First-principles data

According to OFR2, AsCu<sub>2</sub>PZr<sub>8</sub> (space group P4/m) has an average DOS within approximately ±0.4 eV of the Fermi level of 0.897 states/eV per atom.
According to DFT (LDA), NbV2P (space group Cmcm) has an average DOS within approximately ±0.2 eV of the Fermi level of 0.617 states/eV per atom.
At the DFT-PBEsol level, As<sub>2</sub>BaCdCs<sub>2</sub> (space group Pccm) shows a cell volume per atom of 36.4 Å³ per atom.
According to DFT-HSE06, GeMoSi<sub>2</sub>Ti<sub>4</sub> (space group Imm2) (+2.4% biaxial strain in the (001) plane) has a calculated bandgap energy of 0.00 eV.
At the DFT (LDA) level, AlAs<sub>3</sub>In<sub>5</sub>N<sub>3</sub> (space group P3m1) (on the lattice of In5AlN3P3) shows an average DOS within approximately ±0.4 eV of the Fermi level of 0.090 states/eV per atom.
At the r2SCAN+rVV10 level, Ge<sub>5</sub>Te<sub>6</sub> (space group R-3m) (+2% biaxial strain in the (0001) plane) (remark: doubtful: two programs disagree under rev-vdW-DF2) shows a longest center-to-vertex distance in the Te coordination polyhedron of 3.167 Å.
According to DFT-r2SCAN, BiCu<sub>3</sub>In<sub>2</sub> (space group Amm2) (at 5 GPa) has a unit cell dimension a of 4.151 Å, a length of lattice vector b of 4.158 Å, a unit-cell edge length c of 12.71 Å, a ρ<sub>calc</sub> of 9.524 g cm⁻³, an average nearest-neighbour interatomic distance of 2.622 Å and a distance from bismuth to the closest atom in its first coordination shell of 2.822 Å.
When C6H8N10O10 (P-1) is measured, the volume is 10.11 Å³/atom (173 K, diffraction). At the rVV10 level, C<sub>6</sub>H<sub>8</sub>N<sub>10</sub>O<sub>10</sub> (space group P-1) shows a cell volume per atom of 10.0 Å³ per atom.
According to HISS, CoRuTa (space group P6<sub>3</sub>/mmc) has a calculated bandgap energy of 0.00 eV.
According to PET-OMat-S (machine-learned potential), Cr<sub>2</sub>Mo<sub>3</sub> (space group P4/mmm) has a ΔH<sub>f</sub> of 0.06 eV atom⁻¹.
According to DFT-PBEsol, Rh<sub>5</sub>Ta<sub>3</sub> (space group Cmmm) (-2.4% biaxial strain in the (010) plane) has a cell volume per atom of 14.7 Å³ per atom.
According to SevenNet-l3i5+D3(BJ) (machine-learned potential), S<sub>4</sub>SnTe (space group P-1) has a cell volume per atom of 23.5 Å³ per atom.
According to rMGGAC, AlAsSSi (space group P3m1) (+0.5% biaxial strain in the (0001) plane) has a hole effective mass (harmonic mean over directions) of 0.620 mₑ and a median photon energy hν for optical transitions of 5.676 eV.
At the DFT-HSE06 level, In<sub>7</sub>N<sub>2</sub>P<sub>5</sub> (space group I-4m2) (remark: doubtful) shows an optical constant k at λ = 589 nm of 0.516.
At the GW (G0W0 from r2SCAN) level, SeTe<sub>2</sub> (space group R3m) (+2.4% biaxial strain in the (0001) plane, other dimensions held) shows a calculated direct band gap of 0.952 eV.
At the DFT-r2SCAN level, Cu<sub>2</sub>NaS<sub>4</sub>V (space group P-42m) (+1.2% uniaxial strain along [110]) shows a ΔE vs. the undeformed cell of 0.471 meV/atom and a σ<sub>uniaxial</sub> (tensile > 0) of 0.592 GPa.
According to rev-vdW-DF2, SnS2 (space group R-3m) (at 2 GPa) has a cell volume per atom of 21.8 Å³ per atom.
At the MACE-MPA-0 (machine-learned potential) level, BiSb<sub>2</sub>Sc<sub>3</sub> (space group P6<sub>3</sub>/mmc) shows a cell volume per atom of 26.2 Å³ per atom.
According to DFT (LDA), Hg5ZnSTe5 (space group P3m1) has a ΔH<sub>f</sub> of -0.18 eV atom⁻¹.
At the DFT-r2SCAN level, Al<sub>5</sub>RhTa (space group P4/mmm) shows an elastic constant C<sub>33</sub> of 255.7 GPa, an elastic constant C<sub>44</sub> of 80.39 GPa, a polycrystalline Poisson's ratio ν (Hill average) of 0.278, a longitudinal sound speed in the polycrystalline material of 6.191 km/s, a S-wave velocity of the polycrystalline material of 3.435 km/s and a Debye temperature from elastic constants of 451.9 K.
At the HSE12s level, Hf4Fe4Au2Rh2AlIn3 (space group Fmm2) shows a net magnetic moment μ of 0.74 μB per atom.
At the DFT-PBEsol level, MgWCo4Ga2 (space group P4/mmm) shows a ΔH<sub>f</sub> of -0.17 eV atom⁻¹.
According to DFT-PBEsol, In3VO7 (space group R3m) (+1% biaxial strain in the (0001) plane) has a cell volume per atom of 14.9 Å³ per atom.
According to DFT-HSE06, Ni<sub>3</sub>Si<sub>2</sub>Zr (space group C2/m) has an average DOS within approximately ±0.4 eV of the Fermi level of 0.384 states/eV per atom.